r2SCAN gives HfTaNb [P4/nmm, tetragonal] a calculated band gap of 0.00 eV.
DD-RSH-CAM predicts that SmBiS₃ [Pnma, orthorhombic] (remark: 4f levels left out) has a calculated band gap of 2.39 eV.
HSE06 gives CsK2PdF5 [P4/mbm] a calculated band gap of 4.67 eV.
G0W0 with spin-orbit coupling predicts that Sr9Ca17ZnO27 [R3m] has a calculated band gap of 5.97 eV.
DD-r2SCANH with spin-orbit coupling gives potassium triniobate (KNb₃O₈) [P2₁/m, monoclinic] a calculated band gap of 6.23 eV. In experiments on KNb3O8 (Cmcm), the optical gap is 3.7 eV (at an unstated temperature, on a powder).
r2SCAN predicts that Ir2HfSi [Pnma] has a calculated band gap of 0.00 eV.
G0W0 with spin-orbit coupling predicts that InGa₂AlO₆ [C2/c, monoclinic] has a calculated band gap of 4.61 eV.
DD-r2SCANH with spin-orbit coupling predicts that LaMoO₅ [P2₁/c, monoclinic] has a calculated band gap of 5.05 eV.
r2SCANh gives Ga16Ge8OS7 [I-4] a calculated band gap of 1.11 eV.
HSE06 gives mullite-type GdMn₂O₅ a calculated band gap of 3.04 eV.
HSE06 predicts that BiGeTe₃ [R-3, rhombohedral] has a calculated band gap of 0.89 eV.
r2SCANh predicts that Hg8Zn7CrO16 [R-3m] has a calculated band gap of 0.00 eV.
HSE06 gives Bi₂SnTe₄ [R-3m, rhombohedral] (remark: without spin-orbit coupling) a calculated band gap of 0.65 eV.
HSE06 gives AgIn₃P₂Se₂ [P-4m2, tetragonal] a calculated band gap of 0.94 eV.
HSE06 predicts that LaFeTeO₆ [P-31c, trigonal] has a calculated band gap of 3.80 eV.
HSE06 predicts that In₂SiS₄ [C2/m, monoclinic] has a calculated band gap of 0.45 eV.